Computed values

LaSnBi (space group #63), (111) surface
functional: r2SCAN+rVV10
E_vac − E_F: 3.79 eV

CsCl-type thorium monotelluride
functional: r2SCAN+rVV10
volume: 28.4 Å³ per atom
expt.: volume 27.96 Å³/atom (diffraction)

Fe3Co4Ge (space group #123)
functional: DFT-r2SCAN
theoretical VBM–CBM gap: 0.00 eV

CdCr2SeS3 (space group #44)
functional: DFT-HSE06
ρ_calc: 4.60 g/cm^3
energy above the lowest-energy combination of other phases: 8 meV/atom

Y3RuGe2 (space group #62)
functional: DFT-r2SCAN
compression modulus: 80 GPa

euclase (BeAlSiO4(OH))
functional: DFT-HSE06
theoretical minimum direct energy gap: 7.67 eV

PrAg5Al7 (space group #44)
functional: DFT-r2SCAN
compression modulus: 100 GPa

Rb2Th(AsO4)2 (space group P21/c)
functional: r2SCAN+rVV10
compression modulus: 56 GPa

Ga2AlN3 (space group Imm2)
functional: DFT-r2SCAN
formation energy: -0.97 eV per atom

Na3Mg2Ga9 (space group #71)
functional: DFT-r2SCAN
ρ_calc: 4.47 g/cm^3
energy above the lowest-energy combination of other phases: 6 meV/atom
cohesive energy per atom: 2.49 eV per atom
N(E_F): 0.25 per eV per atom

Sc4Co4Ge7 (space group #139)
functional: DFT-r2SCAN
maximum atomic magnetic moment μ_max: 0.77 μB
magnetization: 0.00 T
modulus of the electron spin polarization P(E_F): 0.00 %
energetic preference for ferromagnetism over the lowest-lying alternative ordering: -10 meV per magnetic atom

Cu2B2Se3S (space group #5)
functional: DD-r2SCANH with spin-orbit coupling
DD-r2SCANH minimum direct gap minus fundamental gap: 0.00 eV